Calculated properties

1. tetragonal Cu₄Ag₄Ge (copper silver germanide) (I4/mmm, No. 139): MS-B86bl volume 14.6 Å³ per atom
2. hexagonal TiWAl intermetallic (P6₃/mmc, No. 194): PBEsol bulk modulus 185 GPa
3. monoclinic Ag₂P₂O₇ (C2/m, No. 12), shear strain of +3.38% between the [001] and [010] directions: MACE-MPA-0 (machine-learned potential) lowest optical phonon at the zone centre (negative if imaginary) 15.57 cm⁻¹
4. tetragonal WMn₂Pt intermetallic (P4/mmm, No. 123), [110] axis strained uniaxially by -0.8%: PBEsol+DMFT largest lasting moment of a d shell in the paramagnet 0.994 μB, largest instantaneous moment of a d shell 2.209 μB, mass enhancement of the quasiparticles 2.237
5. Co3AgC (Pm-3m): HSE06 (remark: doubtful; without LO-TO splitting) highest zone-center phonon frequency 664 cm⁻¹
6. tetragonal MoNiGe₂ (molybdenum nickel germanide) (P4mm, No. 99), fixed MoNiCu₂ cell: PBEsol resistivity at 300 K 18.0 μΩ cm
7. rhombohedral InAl₄Sb₅ (indium aluminum antimonide) (R3m, No. 160): LDA volume 29.4 Å³ per atom
8. monoclinic Ge₂SSe₃ (Cm, No. 8), -3.6% (001) biaxial strain: r²SCAN+D3(BJ) lattice constant a 10.62 Å, lattice constant b 5.843 Å, lattice constant c 6.211 Å, density 4.274 g/cm³, mean distance to the nearest neighbour 2.289 Å, shortest distance from Ge to its first shell of neighbours 2.227 Å
9. CuMnSb (P4/nmm): PBEsol net magnetic moment 0.61 μB per atom
10. zinc-blende SnGe, +1.5% (001) biaxial strain: TM volume 28.6 Å³ per atom
11. rhombohedral CsNbO₃ (cesium niobium oxide) (R3m, No. 160): r2SCAN static dielectric constant 10.8
12. SrCa2NAs (P4/mmm), on the lattice of SrCa2NSb: r2SCAN (remark: without LO-TO splitting) highest zone-center phonon frequency 329 cm⁻¹
13. Sc2AlGa (Fm-3m): LDA (remark: without LO-TO splitting) highest zone-center phonon frequency 292 cm⁻¹
14. tetragonal CaIrNiSi₂ (calcium iridium nickel silicide) (I4̄m2, No. 119): r2SCAN (remark: without LO-TO splitting) highest zone-center phonon frequency 394 cm⁻¹
15. tetragonal CaAuZn₂Si (calcium gold zinc silicide) (I4mm, No. 107), [100] axis strained uniaxially by -3.6%: r²SCAN+SOC density of states within about 0.2 eV of the Fermi level 0.318 states/eV per atom, energy relative to the unstrained cell 8.647 meV/atom, uniaxial stress, positive in tension -3.649 GPa
16. In5N4P (R3m), at 5 GPa: r2SCAN (remark: without LO-TO splitting) highest zone-center phonon frequency 595 cm⁻¹
17. hexagonal AuGa intermetallic (P6₃/mmc, No. 194): r2SCAN density of states within about 0.2 eV of the Fermi level 0.326 states/eV per atom, mean Fermi velocity 10.69 10⁵ m/s, Drude plasma energy (mean over directions) 7.915 eV, Drude plasma energy (in the basal plane) 8.158 eV, Drude plasma energy (along c) 7.407 eV, resistivity times mean free path, ρλ (mean over directions) 9.606 10⁻¹⁶ Ω m²
18. TlScF6 (R-3), +3.6% uniaxial strain along [0001]: M06-SX theoretical smallest direct gap 6.946 eV
19. tetragonal Nb₅MoSn₂ intermetallic (P4̄m2, No. 115): LDA theoretical band gap 0.00 eV
20. tetragonal MgPt₂Sn intermetallic (I4/mmm, No. 139): optB88-vdW volume 17.3 Å³ per atom
21. orthorhombic YRhAuIn intermetallic (Pmmm, No. 47): r2SCAN volume 19.6 Å³ per atom
22. tetragonal Fe₂As (iron arsenide) (P4/nmm, No. 129): r2SCAN volume 14.0 Å³ per atom [experiment: volume 13.10 Å³/atom (diffraction)]
23. orthorhombic TiS₃ (titanium sulfide) (Cmcm, No. 63), +0.75% (010) biaxial strain: r²SCAN+D3(BJ) longest distance from S to its first shell of neighbours 2.658 Å, strain normal to the (010) plane -0.304 %
24. monoclinic LaLu₅Bi₂O₆ (lanthanum lutetium bismuth oxide) (Cm, No. 8): MACE-MPA-0 (machine-learned potential) (remark: doubtful: it relaxed to a cell whose proportions differ from the given one's by over 8%) volume 18.7 Å³ per atom